Computed values

Crystal & Symmetry & Case & Functional & Remark & Result & measured \\
\hline
ordered In$_{0.6}$Al$_{0.4}$N & R3m, no. 160 & in the unit cell of In$_3$Ga$_2$N$_5$ & DFT (PBE) & - & average distance from each atom to its closest neighbor 2.029 angstrom; Al-site bond length averaged over the 4 nearest neighbours 2.014 angstrom & - \\
ordered Zr$_{1.5}$Hf$_{1.5}$N$_4$ & Imm2, no. 44 & - & PET-OMAD-S (machine-learned potential) & - & bulk modulus 212 GPa & - \\
Ti2InC & P63/mmc & +0.75% uniaxial strain along [11-20] & PET-MAD-S 1.6 (machine-learned potential) & - & E$_{strain}$ 0.575 meV/atom; uniaxial tensile stress (negative in compression) 1.680 GPa & - \\
wurtzite InN & - & - & DFT (PBEsol) & without LO-TO splitting & maximum zone-center phonon frequency (no LO-TO splitting) 549 cm⁻¹ & InN (F-43m): highest zone-centre phonon 457 cm⁻¹ (film, Raman scattering) \\
AlBNP & P3m1 & - & SevenNet-l3i5 (machine-learned potential) & doubtful: it includes the strain energy of another functional's geometry & formation energy from the elements -0.12 eV atom⁻¹ & - \\
Si$_2$GeO$_6$ & C2, no. 5 & -0.75% [100] uniaxial strain & PBE0@PBE & - & calculated minimum direct band gap 7.482 eV & - \\
LiCuCl2 & R-3m & at 6 GPa & PW91 & - & harmonic average of the effective mass of holes over crystal directions 1.564 m0 & - \\
Ta4WTiC6 & C2/m & -2.4% biaxial strain in the (100) plane & r2SCAN meta-GGA & - & D(E) averaged from about 0.4 eV below to about 0.4 eV above E$_F$ 0.300 states/eV per atom; E$_{strain}$ 26.48 meV/atom; mean in-plane stress σ$_∥$ (positive = tensile) -16.66 GPa & - \\